DFT results

A (100)-oriented surface of Nb2WMo4 (Fmm2) (4.7 Å thin film) was studied in HSE, where its work function Φ equals 3.8 eV.

The neutral point defect Ag_Ti (site 1 of 2) in Ti3AgS6 (P-31c) (supercell size: 40 atoms, reference: pure elements) was studied in BEEF-vdW (remark: doubtful: it includes the strain energy of another functional's geometry), where its energy of formation equals 5.4 eV.

PdNb2Se3S3 (Cm) was studied in rVV10, where its density of electronic states g(E) within roughly 0.4 eV on either side of the Fermi level equals 0.209 states/eV per atom and its alloy formation enthalpy from the C2/m parent compounds PdNb2S6 and PdNb2Se6 equals -3.694 meV/atom.

A neutral Ni vacancy (site 4 of 5) in Mn3FeNi12 (Cmmm) (32-atom cell) was studied in r²SCAN, where its average outward displacement of the defect's nearest neighbors equals -0.017 Å and its greatest distance moved by any host atom equals 0.060 Å.

Within r²SCAN, Ca2Ir4Ga3Al (P-4m2) is found to have a lattice constant a of 4.211 Å and a c of 10.21 Å.

A (100)-oriented surface of Y3GeC (Cmcm) (5.5 Å thin film) was studied in r²SCAN (remark: doubtful: the cells may differ in a second way, such as a distortion that only some of them made, so their differences needn't come from the stated change), where its work function Φ equals 2.7 eV.

Within MS0, BaSi2 (barium disilicide) (P4332) (remark: doubtful: it includes the strain energy of another functional's geometry) is found to have a formation enthalpy of -0.3 eV atom⁻¹. Experimentally, BaSi2 (Pnma) has a formation enthalpy of -0.484 eV/atom (powder, Knudsen effusion vapour pressures).

Within r²SCAN, a (10-11)-oriented surface of Ru2Rh (P-3m1) (9.2 Å thin film) is found to have an average nearest-neighbor distance of 2.600 Å, a z_max − z_min of the slab's atomic positions of 8.512 Å and a smallest interatomic separation of 2.564 Å.